Calculated properties

crystal  symmetry  system  theory  remark  result  measured
GaCo$_2$Fe  Fm$\bar{3}$m, no. 225  ε_[111] = +0.75%, uniaxial  r²SCAN  -  calculated E$_{gap}$ 0.0 eV  unstrained GaCo2Fe (Fm-3m): band gap = 0 eV (metallic, no gap)
Pt  R$\bar{3}$m, no. 166  -  SOGGA  without LO-TO splitting  maximum zone-center phonon frequency (no LO-TO splitting) 172 cm-1  -
HgLiKS$_2$  I$\bar{4}$m2, no. 119  -  PBEsol  -  elastic constant C$_{13}$ 13.76 GPa; elastic constant C$_{33}$ 46.41 GPa; elastic constant C$_{44}$ 3.96 GPa; isotropic Poisson ratio (VRH) 0.331  -
Mo$_3$HfN$_4$  I4/mmm, no. 139  at the lattice parameters of HfTi$_3$N$_4$  BEEF-vdW  -  DOS near E$_F$ (about ±0.2 eV) 0.656 states/eV per atom  -
PbSnGe$_2$  P3m1, no. 156  -  PBEsol  without LO-TO splitting  maximum zone-center phonon frequency (no LO-TO splitting) 216 cm-1  -
VCa$_5$O$_6$  C2/m, no. 12  ε_[010] = +2%, uniaxial  MVS  not the ground state  net magnetization 0.3 Bohr magnetons per atom  -
TiAl$_2$MgO$_6$  R$\bar{3}$, no. 148  -  TPSS  -  calculated E$_{gap}$ 3.4 eV  -
NiTiZr  P4/nmm, no. 129  -  PBEsol+DMFT  -  maximum dynamically screened moment of a d shell in the paramagnetic state 0.134 Bohr magnetons; maximum equal-time d-shell moment 1.658 Bohr magnetons; quasiparticle mass enhancement 1.206  -